DFT results

DFT (LDA) predicts that SnSiGe2O8 (P-1) has a hole eff. mass (directional harmonic avg.) of 1.349 m_0.
DFT-PBEsol gives B2 CoFe(1 1 0) (11.9 Å film) a DOS within ~0.2 eV of EF of 0.625 states/eV per atom, a DOS spin polarization near EF of -50.91 % and a maximum atom-resolved spin moment of 2.851 μ_B.
DFT-PBE gives IrPtO4 (P-3m1) a DOS within ~0.4 eV of EF of 0.385 states/eV per atom.
In the lab, WS2 (R3m) shows an electron affinity of 3.62 eV (film, 1 layer, inverse photoemission with UPS). HSE06@PBE predicts that a sheet of 2H-WS2 (P63/mmc) (1 layer) has an EA of 3.5 eV.
DFT-r2SCAN predicts that TiTaCN(11-20) (R3m, no. 160) (7.7 Å film) has a work function φ of 3.5 eV.
PBE+D3 gives the point defect Ga_Sb^{0} (site 2 of 2) in ordered GaP0.4As0.2Sb0.4 (Cm, no. 8) (30-atom cell) a total spin magnetic moment of the cell of 0.000 μ_B and a maximum atom-resolved spin moment of 0.000 μ_B.
PBE0@PBE predicts that the point defect S_Se (site 1 of 4) in ordered W0.5Mo0.5SeTe (P3m1, no. 156) (1 in 12) has a calculated largest Eg near the Fermi energy of 1.702 eV and a calculated energy gap between occupied and unoccupied states of 1.702 eV.
DFT (LDA) predicts that a 2D slab of BiSbSeTe2 (C2/m, no. 12) (2 layers) has a calculated VBM–CBM gap of 0.4 eV.
Measurements on In0.5Ga0.5N (alloy, wurtzite, P63mc) find a band gap of 1.75 eV (film, 295 K, optical absorption). PBE0@PBE gives the (010) surface of InGaN2 (Pmc21) (5.8 Å film) a calculated smallest direct gap of 2.507 eV.
MACE-MPA-0 (machine-learned potential) gives the point defect v_O^{0} (site 1 of 8) in ordered Hf0.25Zr0.25Ti0.5O2 (Pm, no. 6) (24-atom cell, from the pure elements) a defect formation energy of 4.6 eV.
DFT-PBE predicts that B2 W0.5Mo0.5(1 1 0) (17.9 Å film) has a DOS within ~0.2 eV of EF of 0.641 states/eV per atom.
rSCAN predicts that the (1 0 0) surface of ZrSe2 (zirconium diselenide) (Pca2_1, no. 29) (10.0 Å film) (remark: doubtful: it includes the strain energy of another functional's geometry) has a surface energy of 0.8 J/m².
DFT-PBEsol gives ordered Ta0.5Nb0.5Sb(1 0 0) (Imm2, no. 44) (5.5 Å film) a mean nearest-neighbour (NN) spacing of 2.790 Å, a slab thickness between the outermost nuclei of 4.792 Å and a min. internuclear distance of 2.657 Å.
DFT (LDA) predicts that a 2D slab of BP (boron phosphide) (P6_3/mmc, no. 194) (4 layers) has an EA of 5.2 eV.
DFT-PBE gives Fe2Ni4LiZnAl4 (Pm) a DOS within ~0.4 eV of EF of 0.632 states/eV per atom, a DOS spin polarization near EF of -17.75 %, a maximum atom-resolved spin moment of 1.332 μ_B and a mixing energy relative to FeNi2ZnAl2 and FeNi2LiAl2 in the Pm structure of 2.609 meV atom⁻¹.
In experiments on Si (Fd-3m), the volume is 20.02 Å³/atom (diffraction). GFN1-xTB (tight binding) gives Si (Cmcm) a mean atomic volume of 22 Å³/atom.